Simulation summary

1. Au₂Pd₄Sn₃ [P1̄, #2], cell parameters taken from Au₂Ag₄Sn₃: OFR2 density of states within about 0.2 eV of the Fermi energy 0.438 states/eV per atom
2. Nb₃W₂Mo₃ [Immm, #71]: MACE-MPA-0 (machine-learned potential) ΔE_f -0.1 eV/atom
3. Ti₄NbCN₄ [R3m, #160]: MACE-MPA-0 (machine-learned potential) (remark: without LO-TO splitting) highest Γ-point phonon frequency 636 1/cm
4. Ni₃Pt₄Cu [P4/mmm, #123], P = 2.5 GPa: PBEsol density of states within about 0.2 eV of the Fermi energy 1.347 states/eV per atom, spin polarization P close to the Fermi level -40.44 %, largest local magnetic moment (spin contribution) 0.711 Bohr magnetons
5. Ba₂IrZnS₆ [Fm3̄m, #225]: MACE-MPA-0 (machine-learned potential) C11 56.46 GPa, C12 50.56 GPa, C44 -8.32 GPa
6. In4GaN5 [I4/m], +1.6% uniaxial strain along [100]: MACE-MPA-0 (machine-learned potential) energy relative to the unstrained structure 1.893 meV per atom, applied uniaxial stress (σ > 0 for tension) 3.000 GPa
7. TaRuFeIn [F-43m]: PBEsol+DMFT largest persistent d-electron local moment in the paramagnet 0.156 Bohr magnetons, largest instantaneous d-shell moment m_inst 1.743 Bohr magnetons, quasiparticle mass renormalization 1.456
8. ZrIrSi [Pnma, #62]: r²SCAN mass density 10.75 g/cc, mean nearest-neighbour (NN) spacing 2.566 Å, cell parameter a 6.568 Å, lattice parameter b 3.962 Å, lattice constant c 7.395 Å, average Zr-site bond length (15 nearest neighbors) 3.043 Å; vs measured: a = 6.557, b = 3.942, c = 7.413 Å (orthorhombic Co2Si-type, Pnma setting, powder X-ray diffraction, on the paper's own axes)
9. ZrNiZnSi₂ [I4̄m2, #119]: LDA computed band gap 0.0 eV
10. C₆H₆INO [P2₁, #4]: SevenNet-l3i5+D3(BJ) (machine-learned potential) lowest zone-center optical phonon frequency (negative if imaginary) 32.73 1/cm
11. C₁₆H₁₁IO [P1, #1]: HSE06+D3 computed band gap 3.0 eV
12. LiBiO2 [P63/mmc]: HSE06 ΔE_f -1.3 eV/atom
13. InGaAlTe₄ [P4̄, #81], ordering with P4̄ symmetry, 67% of pairs unlike: PBEsol density of states within about 0.4 eV of the Fermi energy 0.320 states/eV per atom
14. CuMoSe₄ [P1̄, #2]: PET-OMat-S (machine-learned potential) ΔE_f -0.2 eV/atom
15. C₁₀H₁₄N₄O₃ [P1̄, #2]: rVV10 (remark: doubtful) hole effective mass (harmonic mean over directions) 7.356 m₀
16. stannite Cu₂CdSnSe₄ [I4̄2m, #121], +6.75% [100]/[001] shear strain: HSE06 computed smallest direct gap 0.483 eV; vs measured: unstrained Cu2CdSnSe4 (stannite, I-42m): band gap 0.94 eV (300 K, direct, average or recommended value)